In experiments on ZrNiSn (F-43m), the volume is 18.91 Å³/atom (diffraction). half-Heusler ZrNiSn in F-43m was studied in vdW-DF-cx, where its average volume per atom equals 18.7 Å³ per atom.